According to PET-OMat-S (machine-learned potential), Rh6Nb4Ta3 [R-3m, no. 166] has a lowest optical phonon at the zone centre (negative if imaginary) of 63.09 cm⁻¹.
According to LAK, Ga5PAs4 [Imm2, no. 44] has a theoretical smallest direct gap of 1.671 eV. Measurements on Ga5PAs4 (alloy, F-43m) find a band gap of 1.62 eV (300 K).
At the DFT (r2SCAN) level, Zn7MgO8 [Cm, no. 8] shows a theoretical smallest direct gap of 1.531 eV.
At the r2SCAN+SOC level, Sc4PtNi2Al [R-3m] shows a density of states within about 0.2 eV of the Fermi level of 0.624 states/eV per atom.
According to HSE12s, V5Se2S2 [C2/m, no. 12] (+2.4% biaxial strain parallel to (001)) has a volume of 15 Å³ per atom.
At the DD-r2SCANH level, C2H6Br5SeTa [Cmc21, no. 36] (+0.8% biaxial strain parallel to (100)) shows a theoretical smallest direct gap of 4.062 eV.
At the hybrid DFT (HSE06) level, Ni2Mg [Pnma, no. 62] shows an elastic Debye temperature of 402.1 K.
According to DD-RSH-CAM, InLuC3N6 [R3, no. 146] has a theoretical band gap of 4.8 eV.
At the Stillinger-Weber (force field) level, Cd2SeTe [P-4m2] (+3% uniaxial strain along [100], other dimensions held) shows a lowest optical phonon at the zone centre (negative if imaginary) of 86.50 cm⁻¹.
At the DFT (r2SCAN) level, WScO4 [Cmmm, no. 65] shows a density of states within about 0.2 eV of the Fermi level of 0.274 states/eV per atom, a shear modulus (Hill average) of 93.70 GPa, a Young's modulus (Hill average) of 246.3 GPa, a Poisson's ratio (Hill average) of 0.314, a longitudinal speed of sound in a polycrystal of 7.031 km/s and a transverse speed of sound in a polycrystal of 3.659 km/s.
According to DFT (PBEsol), Mo6WNb [P4/mmm, no. 123] has a density of states within about 0.2 eV of the Fermi level of 0.523 states/eV per atom.
According to DFT (PBEsol), NiMo2TiSi4 [Pm, no. 6] has a density of 6.317 g/cm³, a mean distance to the nearest neighbour of 2.397 Å, a lattice constant a of 4.789 Å, a lattice constant b of 3.917 Å, a lattice constant c of 5.844 Å and a β of the conventional cell of 99.94 °.
According to SevenNet-0 (machine-learned potential), Ge3SeTe2 [I4/mmm, no. 139] has a shear modulus (Hill average) of 30.73 GPa, a Young's modulus (Hill average) of 78.04 GPa, an elastic constant C11 of 105.3 GPa, an elastic constant C12 of 64.17 GPa, an elastic constant C13 of 4.28 GPa and an elastic constant C33 of 152.5 GPa.
According to hybrid DFT (HSE06), Zr2N2O [I4/mmm, no. 139] (+3% biaxial strain parallel to (100)) (remark: doubtful) has a mean electron effective mass of 0.40 electron masses.
At the DFT (PBEsol) level, Na2FeO4 [Cmcm] (remark: doubtful) shows a hole mass (harmonic mean over directions) of 2.241 m_e.
At the PBEsol+DMFT level, Ag2CdPd4 [Immm, no. 71] shows a largest lasting moment of a d shell in the paramagnet of 0.018 μB, a largest instantaneous moment of a d shell of 0.562 μB and a mass enhancement of the quasiparticles of 1.017.
At the mBEEF level, Ca4TiSiO8 [Cmmm] shows a volume of 12 Å³ per atom.
At the DFT-LDA level, Hf3SnS5Se3 [P3m1] shows a hole mass (harmonic mean over directions) of 0.545 m_e.
According to MS2, PbCo5 [Cmmm, no. 65] has a net magnetic moment of 1.4 μB per atom.
According to MACE-MPA-0 (machine-learned potential), SrNb2O6 [Pmma] has a formation energy of -2.9 eV per atom.
According to PET-OMAD-S (machine-learned potential), Al5N3PAs [R3m, no. 160] has a volume of 14 Å³ per atom.
At the hybrid DFT (HSE06) level, Ge6SSe4Te [Cm, no. 8] (at a pressure of 4.5 GPa) shows a theoretical band gap of 0.4 eV.
According to r2SCAN+rVV10, Ir2FeHf3 [P4/mmm, no. 123] (+2.4% biaxial strain parallel to (001)) has a spin polarisation near the Fermi level of 22.07 % and a largest spin moment on one atom of 1.578 μB.
According to DFT (PBEsol), Al5Ti4Sc [P4/mmm, no. 123] (remark: doubtful) has a density of states within about 0.2 eV of the Fermi level of 0.887 states/eV per atom.
At the PET-OMAD-S+D3(BJ) (machine-learned potential) level, Sb2STe2 [Cm, no. 8] (at a pressure of 3 GPa) shows a volume of 25 Å³ per atom.
At the MACE-MPA-0 (machine-learned potential) level, MnRuBi3 [Cmmm] shows a bulk modulus of 44 GPa.
At the SevenNet-0 (machine-learned potential) level, GaAlAs2 [P3m1] shows a volume of 24 Å³ per atom.
According to PET-OMat-S (machine-learned potential), H4NiNBr3 [P63, no. 173] has a volume of 17 Å³ per atom.
At the hybrid DFT (HSE06) level, D022 vanadium trialuminide [I4/mmm, no. 139] shows a volume of 14 Å³ per atom.
According to rMGGAC, Heusler GaMnCo2 has a theoretical band gap of 0.0 eV. Experiment gives it a band gap of 0 eV (L2_1 full Heusler, metallic, no gap).
At the LDA+SOC level, Ir3Rh3Pt2Al8 [Fmm2] (Fmm2 order with 57% unlike pairs) shows a density of states within about 0.4 eV of the Fermi level of 0.282 states/eV per atom.
At the BEEF-vdW level, Al3Ni2Cr [P4/mmm, no. 123] (-1% biaxial strain parallel to (001)) (remark: not the ground state) shows a density of states within about 0.4 eV of the Fermi level of 0.637 states/eV per atom and a largest spin moment on one atom of 2.051 μB.